DFT results

| Formula | Space group | System | lab value | Method | Remark | Result |
|---|---|---|---|---|---|---|
| LiSbO$_2$ | P4mm, no. 99 | [110] axis strained uniaxially by +1.6% | - | vdW-DF-cx | doubtful: it relaxed to a cell whose proportions differ from the given one's by over 8% | lowest optical phonon at the zone centre (negative if imaginary) 226.8 cm⁻¹ |
| Sr3ZrTi2O9 | P-3m1 | - | - | rigid-ion Morse (force field) | - | volume 12.8 Å³/atom |
| Sn$_2$Au | Fm$\bar{3}$m, no. 225 | at the lattice parameters of AuGa$_2$ | - | DFT-LDA | - | density of states within about 0.2 eV of the Fermi level 0.476 states/eV per atom |
| ordered In$_{0.25}$Ga$_{0.75}$P | R3m, no. 160 | biaxial ε$_∥$ = +0.8%, (11$\bar{2}$0) plane | - | r2SCAN+rVV10 | - | mean electron effective mass 0.14 m_e |
| AlB2-type calcium disilicide | - | - | - | LAK | - | density of states within about 0.2 eV of the Fermi level 0.458 states/eV per atom; mean Fermi velocity 7.223 10⁵ m/s; energy relative to the R-3m structure 145.4 meV/atom |
| anatase titanium dioxide | I4$_1$/amd, no. 141 | - | volume 11.17 Å³/atom (diffraction) | rev-vdW-DF2 | - | volume 11.5 Å³/atom |
| Os$_2$ScY$_4$Mg | R$\bar{3}$m, no. 166 | under 4.5 GPa | - | SCAN | - | density of states within about 0.2 eV of the Fermi level 0.626 states/eV per atom |
| Fe3PdN | Pm-3m | - | - | RPBE | - | volume 12.0 Å³/atom |